First-principles data

With vdW-DF2, we obtain for HT-LiCoO2 (+3% biaxial strain in the (0001) plane, other dimensions held) a calculated minimum direct energy gap of 0.975 eV.
Calculations on Sn2CoZnS4 (P4/mmm) with PET-OMat-S (machine-learned potential) yield a formation energy of -0.16 eV per atom.
With SevenNet-0 (machine-learned potential), we obtain for orthorhombic WMoN2 (Pmm2) (+2% biaxial strain in the (010) plane) a strain-induced change in total energy of 13.80 meV atom⁻¹ and a direction-averaged in-plane stress σip (positive for tension) of 10.31 GPa.
Calculations on tetragonal TaNbC2 (P4/mmm) (+1.5% uniaxial strain along [110]) with r²SCAN (remark: without LO-TO splitting) yield a highest-frequency Γ mode without LO–TO splitting of 606 cm^-1.
Calculations on tetragonal Y3Si6N11 (P4bm) (at 1.5 GPa) with HSE06@PBE yield a calculated Eg of 4.43 eV.
Calculations on monoclinic HfZrTi2Si8 (Cm) (at 4 GPa) with LDA yield an electronic density of states near the Fermi level (within about 0.4 eV) of 0.270 states/eV per atom.
With PBE, we obtain for Na6LiAuS4 (C2/m) a cell volume per atom of 23.6 Å³/atom.
With PBE+D3(BJ), we obtain for trigonal LiSbO2 (P3m1) a mh* (harmonic average over directions) of 0.378 m₀.
With PBE+D3(BJ), we obtain for Bi5SbTe6 (P3m1) a formation energy of -0.19 eV per atom.
With MACE-MPA-0 (machine-learned potential), we obtain for tetragonal NbZr2GeO8 (P-4m2) a lowest zone-centre optic mode frequency (negative when imaginary) of -66.36 cm^-1.
With TPSS, we obtain for orthorhombic GeSi3C3Sn (Pmm2) (-1.5% uniaxial strain along [100]) an electronic density of states near the Fermi level (within about 0.2 eV) of 0.156 states/eV per atom.
With LDA, we obtain for Pb2Si4C3Ge3 (P3m1) a cell volume per atom of 17.3 Å³/atom.
With PBE, we obtain for trigonal InGaAl4As6 (P3m1) a mh* (harmonic average over directions) of 0.231 m₀.
With LDA, we obtain for rhombohedral GaBP2 (R3m) (remark: doubtful: the gap is so narrow that the bands may be inverted) an electron effective mass of 0.31 m₀.
Calculations on orthorhombic LaTaN2O (Fmmm) with PBE0@PBE yield a calculated minimum direct energy gap of 2.470 eV. Experiment gives LaTaN2O (alloy, Imma) a band gap of 2.0 eV (optical measurement).
Calculations on GaAlP2 (Pmn21) with PBE yield a mass density of 3.156 g/cm3, an average nearest-neighbor distance of 2.380 Å, a unit cell dimension a of 3.885 Å, a b lattice parameter of 6.726 Å, a c-axis length of 6.390 Å and an average nearest-neighbor distance at the 4-coordinate P site of 2.384 Å.
Calculations on rhombohedral AuAgCd6 (R-3m) with PET-OMAD-S (machine-learned potential) yield an elastic stiffness coefficient c11 of 113.9 GPa, an elastic stiffness coefficient c12 of 72.38 GPa, an elastic stiffness coefficient c13 of 58.72 GPa, an elastic stiffness coefficient c33 of 126.7 GPa and an elastic stiffness coefficient c44 of 7.48 GPa.
Calculations on simple cubic Bi (Pm-3m) with WC yield a cell volume per atom of 33.6 Å³/atom. When Bi (R-3m) is measured, the volume is 35.39 Å³/atom (diffraction).
Calculations on hexagonal ScGaO3 (P63/mmc) (+2% uniaxial strain along [0001]) with PBE yield a cell volume per atom of 11.6 Å³/atom.
With PBEsol, we obtain for Ti5Si3 (P63/mcm) a cell volume per atom of 15.0 Å³/atom. When Ti5Si3 (P63/mcm) is measured, the volume is 15.57 Å³/atom (diffraction).
Calculations on Ce2Ru3Pt3B4 (P6/mmm) with PET-OMat-S (machine-learned potential) yield a polycrystalline shear modulus in the Voigt-Reuss-Hill approximation of 83.66 GPa, a VRH-averaged elastic modulus E of 221.0 GPa, an elastic stiffness coefficient c11 of 295.6 GPa, an elastic stiffness coefficient c12 of 145.8 GPa, an elastic stiffness coefficient c13 of 167.3 GPa and an elastic stiffness coefficient c33 of 302.5 GPa.
With PBE+D3(BJ), we obtain for monoclinic AlNbN2Br2 (Pm) (+1% biaxial strain in the (100) plane) a unit cell dimension a of 5.611 Å, a b lattice parameter of 3.293 Å, a c-axis length of 5.720 Å, a mass density of 4.855 g/cm3, an average nearest-neighbor distance of 2.198 Å and a shortest bond length from N to its first coordination sphere of 1.921 Å.
With LDA, we obtain for MoSTe (R3m) (-3% biaxial strain in the (0001) plane) (remark: without LO-TO splitting) a highest-frequency Γ mode without LO–TO splitting of 434 cm^-1.
With LDA (VWN), we obtain for AlBN2 (P-6m2) a calculated minimum direct energy gap of 2.311 eV.